Computed values

| formula | space group | case | theory | result | observed |
|---|---|---|---|---|---|
| ZrTiSnS$_{6}$ | P3m1 | - | r²SCAN+D3(BJ) | volume 21.6 Å³ per atom | - |
| Nb$_{3}$Te | Pm-3n | - | HSE06 | density of states within about 0.2 eV of the Fermi level 0.478 states/eV per atom | - |
| InSbO$_{4}$ | F-43m | - | HSE06 | volume 29.0 Å³ per atom | - |
| SrMgPtGe$_{2}$ | I-4m2 | - | optB88-vdW | energy of formation -0.69 eV per atom | - |
| Pt | Fm-3m | - | r2SCAN | lattice constant a 3.940 Å; density 21.19 g/cm³; mean distance to the nearest neighbour 2.786 Å; shortest distance from Pt to its first shell of neighbours 2.786 Å; longest distance from Pt to its first shell of neighbours 2.786 Å | a = 3.923 Å (fcc, 298 K, X-ray diffraction), density = 21.45 g/cm³ (native platinum) |
| PdO$_{2}$ | P6$_{3}$mc | biaxially strained by +1.5% in the (0001) plane | PBEsol+DMFT | largest lasting moment of a d shell in the paramagnet 0.044 μB; largest instantaneous moment of a d shell 1.120 μB | - |
| α-NbPd$_{3}$ | - | biaxially strained by -0.5% in the (110) plane | PET-OMat-S (machine-learned potential) | energy relative to the unstrained cell 0.790 meV/atom; mean in-plane stress, positive in tension -1.669 GPa | - |
| ScAlO$_{3}$ | Pmn2$_{1}$ | - | r2SCAN | volume 16.3 Å³ per atom | ScAlO3 (Pnma): volume = 9.30 Å³/atom (293 K, diffraction) |
| ordered Ge$_{0.5}$Sn$_{0.5}$S | Amm2 | - | HSE06 | computed band gap 0.80 eV | - |
| Ga3SnCN3 | Pm | - | r2SCAN | lowest optical phonon at the zone centre (negative if imaginary) 113.6 cm⁻¹ | - |
| wurtzite CdS | - | - | PET-OMat-S (machine-learned potential) | volume 26.2 Å³ per atom | volume = 25.12 Å³/atom (diffraction) |
| NaAgO2 | C2/c | - | HSE06 | computed smallest direct gap 3.317 eV | - |